Mn4Fe3Sb3 (space group R3m) was studied in r2SCAN+rVV10, where its largest atomic moment equals 4.09 μB, its magnetisation equals 1.27 T and its size of the spin polarisation at Fermi level equals 11 %.

WMnN₂ (space group P6₃/mmc) was studied in r2SCAN meta-GGA, where its largest atomic moment equals 3.99 μB, its magnetisation equals 0.00 T and its lead of parallel spins over the best other order equals -151 meV per magnetic atom.

Within r2SCAN meta-GGA, SnRuMn₆ (space group Fm3̄m) (remark: the magnetic order is undecided) is found to have a largest atomic moment of 3.81 μB, a magnetisation of 0.00 T, a size of the spin polarisation at Fermi level of 0.00 % and a lead of parallel spins over the best other order of -177.7 meV per magnetic atom.

Within HSE06 hybrid DFT, FeCsO₂ (space group Pbca) is found to have a largest atomic moment of 3.71 μB, a magnetisation of 0.00 T and a lead of parallel spins over the best other order of -337 meV per magnetic atom. In experiments on it, the ordered moment is 3.9 μB (for Fe, neutron powder diffraction).

Mn₅Nb₂Ti₃ (space group Cmcm) was studied in r2SCAN meta-GGA, where its largest atomic moment equals 2.85 μB, its magnetisation equals 0.26 T and its size of the spin polarisation at Fermi level equals 9 %.

Within r2SCAN meta-GGA, Mn₃Y₂Si (space group R3̄m) is found to have a largest atomic moment of 3.76 μB, a magnetisation of 0.00 T, a size of the spin polarisation at Fermi level of 0.00 % and a lead of parallel spins over the best other order of -99 meV per magnetic atom.

MnRh3Sb4 (space group P2/m) was studied in r2SCAN+rVV10, where its largest atomic moment equals 3.66 μB, its magnetisation equals 0.00 T, its size of the spin polarisation at Fermi level equals 0.00 % and its lead of parallel spins over the best other order equals -27.8 meV per magnetic atom.

Within r2SCAN+U, K9Co7O16 (space group C2) is found to have a largest atomic moment of 2.89 μB, a magnetisation of 0.14 T and a lead of parallel spins over the best other order of -207 meV per magnetic atom.

Mn₂Li₂Na₂P₂S (space group I4mm) was studied in r2SCAN meta-GGA, where its largest atomic moment equals 3.77 μB, its magnetisation equals 0.00 T and its lead of parallel spins over the best other order equals -556 meV per magnetic atom.

SnAlMn₄Ge (space group P4mm) was studied in r2SCAN meta-GGA (remark: the magnetic order is undecided), where its largest atomic moment equals 4.07 μB, its magnetisation equals 0.41 T, its size of the spin polarisation at Fermi level equals 4 % and its lead of parallel spins over the best other order equals -46 meV per magnetic atom.

Within r2SCAN+rVV10, MnS (space group P6₃/mmc) is found to have a largest atomic moment of 4.21 μB, a magnetisation of 0.00 T and a lead of parallel spins over the best other order of -236.1 meV per magnetic atom. As measured, MnS (α, Fm-3m) has an ordered moment of 5 μB (for Mn, 4.2 K).

Within HSE06 hybrid DFT, NiCu₃O₅ (space group P1̄) is found to have a largest atomic moment of 0.93 μB, a magnetisation of 0.00 T and a lead of parallel spins over the best other order of -28 meV per magnetic atom.

Within r2SCAN+rVV10, Cr₄Sb₂P₃ (space group Pmn2₁) is found to have a largest atomic moment of 3.18 μB, a magnetisation of 0.23 T, a size of the spin polarisation at Fermi level of 13 % and a lead of parallel spins over the best other order of -54 meV per magnetic atom.

CuFeRh2O5 (space group P-6m2) was studied in r2SCAN+U, where its largest atomic moment equals 3.69 μB and its lead of parallel spins over the best other order equals -295.5 meV per magnetic atom.

Within r2SCAN meta-GGA, Ba2OsO3N (space group Immm) (remark: the magnetic order is undecided) is found to have a largest atomic moment of 0.06 μB, a magnetisation of 0.02 T, a size of the spin polarisation at Fermi level of 6 % and a lead of parallel spins over the best other order of 0.0 meV per magnetic atom.

PuCmFe₄ (space group F4̄3m) was studied in r2SCAN meta-GGA, where its largest atomic moment equals 7.23 μB, its magnetisation equals 0.49 T, its size of the spin polarisation at Fermi level equals 77 % and its lead of parallel spins over the best other order equals -265 meV per magnetic atom.